First-principles data

cubic perovskite calcium zirconium oxide | DFT-HSE06 | calculated smallest valence-to-conduction band gap at the same k-point 5.350 eV
AgIn2PS2 (I-4m2, #119), same cell size and shape as AgIn2AsS2 | DFT-r2SCAN | calculated bandgap energy 0.50 eV
HgPtCl6 (C2/m, #12), uniaxial [001] strain of -1.5% | MACE-MPA-0+D3(BJ) (machine-learned potential) | strain energy 0.445 meV/atom | uniaxial stress σ (positive in tension) -0.394 GPa
Ti2NbSi3 (P-6m2, #187) | DFT-HSE06 | D(E) averaged from about 0.2 eV below to about 0.2 eV above EF 0.335 states/eV per atom
lutetium orthovanadate (LuVO4) (Cmcm, #63) | DFT-r2SCAN | volume 14.3 Å3/atom [experiment: LuVO4 (I41/amd): volume 12.80 Å³/atom (298 K, diffraction)]
CaLaNS (R3m, #160) | r²SCANh | volume 20.7 Å3/atom
BiAsSe3 (R3m, #160) | MACE-MPA-0+D3(BJ) (machine-learned potential) | c44 22.88 GPa | Poisson's ratio from the Hill-averaged bulk and shear moduli 0.311
NbRu3RhAl3 (Amm2) | rSCAN | D(E) averaged from about 0.2 eV below to about 0.2 eV above EF 0.301 states/eV per atom
PtCu2Al2 (Cm) | DFT-r2SCAN | EPC constant λ 0.326 | electron mean free path (EMFP) at 300 K 11.91 nm
ZnAlSbTe (R3m, #160), uniaxial [1-100] strain of -2% | PET-OMat-S (machine-learned potential) | volume 29.6 Å3/atom
Pd3Cu (P4/mmm, #123) | DFT-PBEsol | D(E) averaged from about 0.4 eV below to about 0.4 eV above EF 1.377 states/eV per atom | highest Γ-point phonon frequency of the simulation cell 240.1 cm^-1
TlNbOBr4 (C2, #5), under 1 GPa pressure | DFT-r2SCAN | calculated bandgap energy 1.20 eV
SrCF (C2/m, #12) | RPA@r²SCAN | formation energy -2.20 eV atom⁻¹
cubic cadmium selenide (F-43m, #216), +3% [110] uniaxial strain, lateral dimensions fixed | N12 (remark: without LO-TO splitting) | ω_max(Γ) 155 cm^-1 [experiment: unstrained CdSe (zincblende, F-43m): zone-centre TO phonon 169 cm⁻¹ (300 K)]
MgBe2ZnS4 (P-42m) | DFT-r2SCAN | me* 0.50 m₀
MgNbRuNi (F-43m) | LAK | formation energy -0.22 eV atom⁻¹
KInSe2 (I-4m2, #119) | DFT-PBEsol | me* 0.15 m₀
Ba3SrZn2Bi2Sb2 (Pm) | DFT-r2SCAN (remark: without LO-TO splitting) | ω_max(Γ) 187 cm^-1
Ba2La4S7O (R3m, #160) | DFT-PBEsol | me* 0.68 m₀
PtGaSi (F-43m) | PET-MAD-S 1.6 (machine-learned potential) | longitudinal wave velocity of the polycrystalline aggregate 4.023 km s⁻¹ | transverse elastic wave velocity in the polycrystal 1.497 km s⁻¹ | Debye temperature from elastic constants 198.3 K
ordered Mg0.4Zn0.6S0.4Te0.6 (R3m, #160) | PET-MAD-S 1.6 (machine-learned potential) | volume 26.3 Å3/atom
ScBi2SbS6 (P1, #1) | DFT-r2SCAN | ε(0) 30.4
NiZnAs (F-43m) | DFT-PBEsol | Debye temperature from elastic constants 282.8 K
KH2N (P2_1/m, #11) | r²SCAN+D4 | average ε∞ 2.558 | static refractive index n(0) averaged over directions 1.599